Calculated properties

DFT-r2SCAN run on CdMnSe2 (space group Pm), +3% biaxial strain in the (100) plane finished: calculated band gap = 1.42 eV
DFT-PBEsol run on tetragonal intermetallic TaNiIn2 (space group I4/mmm) finished: E_f = 0.32 eV atom⁻¹
DFT-PBEsol run on orthorhombic intermetallic RuIn2 (space group Fddd) finished: E_f = 0.03 eV atom⁻¹
DFT-PBE run on trigonal intermetallic AgInSn (space group P3m1) finished: N(E) within ~0.2 eV of EF = 0.439 states/eV per atom, mean Fermi velocity ⟨vF⟩ = 9.841 10⁵ m/s
SevenNet-l3i5+D3(BJ) (machine-learned potential) run on monoclinic KH2PO3Te (space group Cm) finished: B0 = 18 GPa
PET-OMat-S (machine-learned potential) run on monoclinic ordered Si0.5Ge0.25Sn0.25 (space group Cm) finished: volume = 24.6 Å3/atom
PBE+D3(BJ) run on tetragonal ordered GaTe0.6S0.4 (space group I4/mmm), external pressure of 1 GPa finished: volume = 21.9 Å3/atom
DFT-r2SCAN run on orthorhombic Zn2SbTaAs4 (space group Pmm2) finished: volume = 25.3 Å3/atom
DFT-r2SCAN run on monoclinic Ge4HfSnO8 (space group P2/m) finished: hole eff. mass (directional harmonic avg.) = 1.316 m_e
DFT-PBE run on tetragonal barium ruthenium oxide Ba3Ru2O7 (space group I4/mmm) finished: theoretical density = 6.809 g cm⁻³, avg. NN distance rNN = 2.214 angstrom, cell parameter a = 4.068 angstrom, c-axis length = 21.40 angstrom, d_avg (Ba site to first-shell neighbours) = 2.840 angstrom
DFT-PBE run on chalcopyrite CuAlS2, ε_[001] = +2%, uniaxial finished: volume = 19.0 Å3/atom; vs experiment: unstrained CuAlS2 (I-42d): volume 18.38 Å³/atom (diffraction)
TPSS run on orthorhombic intermetallic PdCuSn8 (space group C222), lattice parameters set to PdAuSn8 values finished: N(E) within ~0.2 eV of EF = 0.425 states/eV per atom
DFT-PBE run on monoclinic scandium iron silicide Sc2FeSi2 (space group C2/m) finished: cell parameter a = 9.888 angstrom, lattice parameter b = 3.981 angstrom, c-axis length = 9.426 angstrom, angle β between the conventional lattice vectors a and c = 118.6 degrees
PET-OMAD-S (machine-learned potential) run on LuN2 (space group Fm-3m) finished: volume = 12.0 Å3/atom
PET-OMat-S (machine-learned potential) run on orthorhombic BaCl2 (space group Pnma), -0.75% equibiaxial strain in (100) finished: strain-induced change in total energy = 0.509 meV/atom, average in-plane stress (σxx + σyy)/2 (tensile > 0) = -0.349 GPa
GW (G0W0@PBE) run on hexagonal SiO2 (space group P6_322) finished: calculated band gap = 8.58 eV; vs experiment: SiO2 (quartz, P3121): band gap 9.0 eV (approximate)
DFT-r2SCAN run on rhombohedral strontium manganese vanadium oxide SrMn2V2O8 (space group R-3) finished: magnetic moment per atom = 0.00 μ_B/atom
DFT-PBEsol run on monoclinic IrNi3GeSi3 (space group Pm) finished: volume = 12.8 Å3/atom
PBE+SOC run on cubic intermetallic LuIn3 (space group Pm-3m) finished: N(E) within ~0.2 eV of EF = 0.429 states/eV per atom
DFT-PBEsol run on orthorhombic InGa2PAs2 (space group Imm2), -3% equibiaxial strain in (001), other strain components zero finished: avg. NN distance rNN = 2.398 angstrom, shortest Ga–X distance (X in the first shell) = 2.342 angstrom, distance from Ga to its farthest first-shell neighbor = 2.412 angstrom
DFT-r2SCAN run on monoclinic ordered GeZr0.5Ti0.5O4 (space group P2), +1.5% equibiaxial strain in (001), other strain components zero finished: strain-induced change in total energy = 6.736 meV/atom, average in-plane stress (σxx + σyy)/2 (tensile > 0) = 6.333 GPa
DFT-PBE run on V3PdCu3Mg (space group P4mm) finished: N(E) within ~0.2 eV of EF = 0.595 states/eV per atom
DFT-PBEsol run on PdNb2S6, sheet, +1% biaxial strain in its plane finished: avg. NN distance rNN = 2.394 angstrom, height difference Δz between the highest and lowest atoms = 3.610 angstrom, shortest S–X distance (X in the first shell) = 2.325 angstrom, distance from S to its farthest first-shell neighbor = 2.592 angstrom
DFT-PBE run on orthorhombic Pb2OFCl (space group Cmme) finished: calculated minimum direct band gap = 2.745 eV
DFT (LDA) run on MnS2, sheet (remark: not the ground state) finished: magnetic moment per atom = 0.78 μ_B/atom
DFT-HSE06 run on HfTi2RuO8 (space group Pm) finished: magnetic moment per atom = 0.17 μ_B/atom
DFT-PBEsol run on tetragonal ordered Cs0.5Rb0.5H (space group P4/mmm) finished: E_f = -0.17 eV atom⁻¹
Stillinger-Weber (force field) run on rhombohedral ordered Cd0.5Hg0.5S0.5Se0.5 (space group R3m) finished: C44 = 25.76 GPa
MS2 run on orthorhombic intermetallic Ba3Al2Pb2 (space group Immm), lattice parameters set to Ba3Al2Sn2 values finished: N(E) within ~0.2 eV of EF = 0.356 states/eV per atom
DFT-PBE run on rutile HfO2 finished: calculated minimum direct band gap = 4.053 eV; vs experiment: HfO2 (phase not stated): smallest direct gap 5.9 eV
DFT-PBEsol run on BiSbSTe2, 2D sheet, strained +4.5% along both in-plane axes (remark: doubtful) finished: ionisation energy = 5.45 eV
PBE+D3(BJ) run on Al2SeS (space group R3m) finished: electron effective mass m* = 0.47 m_e